DFT results

Ca2AuCuP2 (space group P-6m2), -1% biaxial strain in the (10-10) plane | DFT-r2SCAN | atomic volume: 19.4 Å³/atom
InHg₂CuTe₄ (space group Cm), +1.2% biaxial strain in the (010) plane | DFT-PBEsol | atomic volume: 32.3 Å³/atom
AlZr₂ (space group I4/mcm), +4.5% uniaxial strain along [100] | DFT-r2SCAN | unit cell dimension c: 5.393 angstrom | density ρ: 5.433 g/cm³ | average distance from each atom to its closest neighbor: 2.857 angstrom | smallest first-neighbour distance of aluminum: 2.696 angstrom | longest Al–X distance (X = first-shell neighbor): 2.956 angstrom | mean ε_trans: -1.459 %; vs measured: unstrained AlZr2 (I4/mcm): a = 6.854, c = 5.501 Å (powder, X-ray diffraction); unstrained AlZr2 (phase not stated): density 5.654 g/cm³ (X-ray density)
AlPSiS (space group P3m1) | vdW-DF3-opt1 (remark: without LO-TO splitting) | highest Γ-point phonon frequency: 518 1/cm
HfRhAu2 (space group P4/mmm) | DFT-HSE06 | density of states within about 0.2 eV of the Fermi energy: 0.574 states/eV per atom | average electron speed at the Fermi level: 3.820 10⁵ m/s | Voigt–Reuss–Hill shear modulus: 50.61 GPa | VRH-averaged elastic modulus E: 139.4 GPa | stiffness matrix element C11: 257.5 GPa | stiffness matrix element C12: 141.8 GPa
Ga5P4Sb (space group I-4) | BEEF-vdW | calculated E_gap: 1.39 eV
barium monoxide (space group P4₂/mnm) | DFT-HSE06 | a: 7.080 angstrom | unit cell dimension c: 4.329 angstrom | density ρ: 4.694 g/cm³ | average distance from each atom to its closest neighbor: 2.560 angstrom; vs measured: BaO (cubic, Fm-3m): density 5.992 g/cm³ (single crystal, 298 K)
GaCuI₄ (space group I-4), at 1.5 GPa | DFT-HSE06 | calculated E_gap: 2.82 eV